Simulation summary

With DFT (PBEsol), we obtain for orthorhombic Sb2Se3 [Pnma] a volume of 26.6 Å³ per atom. As measured, Sb2Se3 (Pnma) has a volume of 27.09 Å³/atom (diffraction).
With revTPSS, we obtain for Bi₄Si₃O₁₂ [#220] a bulk modulus of 62 GPa.
With r2SCAN meta-GGA, we obtain for rock-salt HfC [#225] a cohesive energy of 8.07 eV per atom. Experiment gives HfC (Fm-3m) a cohesive energy of 7.985 eV per atom (NaCl-type).
With revPBE+D3, we obtain for EuIr2Si2 [I4/mmm] a lattice constant a of 4.057 Å and a lattice constant c of 9.970 Å. Experiment gives it a = 4.074, c = 10.108 Å (diffraction).
With AM05, we obtain for LaB₆ [#221] an elastic constant C33 of 488 GPa, an elastic constant C44 of 89.4 GPa and an elastic constant C66 of 89.4 GPa. Experiment gives it a C44 of 84 GPa (single crystal, 200 K, ultrasonic).
With LC-ωPBE, we obtain for CaZn₂N₂ [#164] (on the r2SCAN structure) a calculated least direct gap of 6.89 eV. In the lab, it shows a band gap of 1.92 eV (trigonal, isostructural to CaMg2N2, ceramic, 300 K, photoluminescence).
With revPBE, we obtain for B20 FeSi (remark: without LO-TO splitting) a highest zone-center phonon frequency of 458 cm⁻¹. Experiment gives it a highest zone-centre phonon of 436 cm⁻¹ (cubic B20, Raman scattering).
Calculations on Co3O4 [Fd-3m] with r2SCAN meta-GGA yield an elastic constant C33 of 318 GPa, an elastic constant C44 of 110 GPa and an elastic constant C66 of 110 GPa.
Calculations on IrS2 [Pnma] (on the r2SCAN structure) with HSE06 hybrid DFT yield a calculated band gap of 1.14 eV. In experiments on it, the optical gap is 0.9 eV (298 K).
Calculations on 7M-Ca₂Ta₂O₇ with r2SCANh yield a formation energy of -3.33 eV per atom.
With RPBE, we obtain for FeTe₂O₅Br [#14] (remark: it relaxed far from the starting structure) a spin moment of Fe of 3.63 μB. Measurements on it find an ordered moment of 4.02 μB (single crystal, for Fe, amplitude of incommensurate modulated moment, combined 1.8 K and 5 K data, neutron diffraction).
Calculations on pyrite-type NiS₂ (on the r2SCAN structure) with G₀W₀@HSE06 yield a calculated least direct gap of 2.42 eV.
Calculations on Pb2V2O5(SeO3)2 [P-1] (on the r2SCAN structure) with LC-ωPBE yield a calculated least direct gap of 8.94 eV.
Calculations on EuSe₂ [#140] with r2SCAN+rVV10 yield a cohesive energy of 4.19 eV per atom.
With BLYP, we obtain for LiCa₃OsO₆ [#167] a formation energy of -2.43 eV per atom.
Calculations on rock-salt SrSe with r2SCAN0 (remark: of the electrons alone, at long wavelengths) yield a refractive index of 2.09 and a birefringence of 0.000. When it is measured, the refractive index is 2.22 (at 589 nm).